First-principles data

| formula | symmetry | system | theory | remark | result | experiment |
|---|---|---|---|---|---|---|
| In$_2$Li$_2$S$_5$Zn | P$\bar{1}$ | - | r2SCAN meta-GGA | - | V/N 18.2 Å^3/atom | - |
| CuMnSc | P4$_1$22 | - | r2SCAN meta-GGA | - | total magnetic moment per atom 0.00 μB per atom | - |
| IrLi$_4$O$_4$ | Cm | - | r2SCAN meta-GGA | - | mass density 5.31 g/cm^3; energy above the convex hull of competing phases 185 meV atom⁻¹; cohesion energy 4.28 eV/atom; density of states at the Fermi level 0.21 per eV per atom | - |
| CaF$_6$Pt | R$\bar{3}$m | - | HSE06 hybrid DFT | - | enthalpy of formation -2.40 eV/atom | - |
| LiMgMn$_2$S$_4$ | Imma | - | r2SCAN meta-GGA | the magnetic order is undecided | total magnetic moment per atom 0.00 μB per atom | - |
| F$_6$Ni$_2$Rb | Fd$\bar{3}$m | - | r²SCAN+U | - | enthalpy of formation -2.34 eV/atom | - |
| zinc blende MnO | - | transition: Néel | r²SCAN linear response, Monte Carlo | - | AFM transition temperature T_N from linear-response J$_{ij}$ 168 K | MnO (rock-salt, Fm-3m): Néel temperature = 122 K |
| Yb2In | Pnma | - | r2SCAN meta-GGA | - | mass density 8.77 g/cm^3; energy above the convex hull of competing phases -33 meV atom⁻¹; cohesion energy 2.64 eV/atom; density of states at the Fermi level 1.49 per eV per atom | - |
| Cr$_2$O$_8$TaW | Imm2 | - | r2SCAN meta-GGA | - | largest atom-resolved magnetic moment 2.41 Bohr magnetons; magnetisation μ$_{0M}$ 0.00 T; energetic preference for ferromagnetism over the lowest-lying alternative ordering -3 meV per magnetic atom | - |
| MnO$_4$W | F$\bar{4}$3m | - | r²SCAN+U | - | largest atom-resolved magnetic moment 4.04 Bohr magnetons; magnetisation μ$_{0M}$ 0.00 T; energetic preference for ferromagnetism over the lowest-lying alternative ordering -7 meV per magnetic atom | MnO4W (wolframite, monoclinic P2/c): ordered moment = 4.5 μB (for Mn, 9 K, neutron diffraction) |
| LiBe2MoO4 | P2/c | - | r²SCAN+U | - | V/N 8.3 Å^3/atom | - |
| Sr2AuO2I | R-3m | - | r²SCAN+rVV10 | - | mass density 6.02 g/cm^3; energy above the convex hull of competing phases 37 meV atom⁻¹; cohesion energy 4.57 eV/atom | - |
| Zr2AlSi2 | P4/mbm | - | r2SCAN meta-GGA | - | enthalpy of formation -0.69 eV/atom | - |
| Bi$_2$Cs$_2$Pd | P4/mmm | - | DFT (PBE) | - | enthalpy of formation -0.29 eV/atom | - |
| Br$_5$Cs$_2$I | P2$_1$/m | - | r²SCAN+rVV10 | - | V/N 38.8 Å^3/atom | - |
| BFeTa | P$\bar{6}$2m | - | DFT (PBE) | - | largest atom-resolved magnetic moment 0.90 Bohr magnetons; magnetisation μ$_{0M}$ 0.07 T; modulus of the electron spin polarization P(E$_F$) 5 %; energetic preference for ferromagnetism over the lowest-lying alternative ordering -10 meV per magnetic atom | - |